We ran DFT-PBE on a V(O)^{0} center (5-fold site) in LaYAl2O6 (R32, No. 155) (40-atom supercell, referenced to the pure elements) and found that its formation enthalpy is 6.25 eV.

When an Y(Hf) center in MoSi2-type HfPd2 (11.1% Y doping, +2.4% biaxial strain in the (001) plane) is calculated with DFT-PBE, the cell parameter a is 3.510 Å, the cell parameter along the c axis is 8.642 Å, the average distance from the dopant site to its 10 nearest neighbors is 2.919 Å and the volumetric strain based on volume per atom is 0.776 %.

We ran DFT-PBE on Sc substituting for Ca in cubic perovskite CaSnO3 (Pm-3m) (1 in 8) and found that its substitution energy E_sub is 2.38 eV.

We ran MACE-MPA-0 (machine-learned potential) on an In(Cd) center (site 1 of 2) in MgCdZn2O4 (Pm, No. 6) (1/4 substitution) and found that its substitution energy E_sub is -0.61 eV.

When a V(Al)^{0} center (next to 2 Ag, 2 Al, 3 Cu and 3 Ir) in Ir2AgCu2Al5 (Cm, No. 8) (30-atom supercell, referenced to the pure elements) is calculated with DFT-PBE, the formation enthalpy is 2.06 eV.

When the ScGaAlN3 (11-20) surface (P3m1, No. 156) (6.4-Å-thick slab) is calculated with DFT-PBEsol, the E_surf is 1.67 J/m².

When the GeS (11-20) surface (R3m, No. 160) (11.3-Å-thick slab) is calculated with DFT-PBEsol, the E_vac − E_CBM is 4.10 eV. When GeS (Pnma) is measured, the electron affinity is 4.11 eV (photoemission ionisation energy minus band gap).

When the Pb2SSe (11-20) surface (R-3m, No. 166) (8.5-Å-thick slab) is calculated with DFT (LDA), the IP is 4.87 eV.

We ran DFT (LDA) on a Li(C)^{0} center in LiC (Immm, No. 71) (32 atoms per supercell) and found that its total spin magnetic moment of the cell is 1 μ_B and its largest atomic spin magnetic moment is 0.759 μ_B.

When the CsLiCrO4 (110) surface (F-43m, No. 216) (11.6-Å-thick slab) is calculated with DFT-PBE (remark: doubtful), the theoretical bandgap energy is 2.37 eV.

We ran PW91 on the β-Co (111) surface (8.0-Å-thick slab) (remark: doubtful: it includes the strain energy of another functional's geometry) and found that its E_surf is 2.03 J/m². Experimentally, Co (Fm-3m) has a mean surface energy of 1.95 J/m² (solid at melting point).

When the TiNbSi4 (110) surface (F222, No. 22) (4.1-Å-thick slab) is calculated with DFT-PBE, the mean density of states in a window of roughly ±0.2 eV centred on E_F is 0.617 states/eV per atom.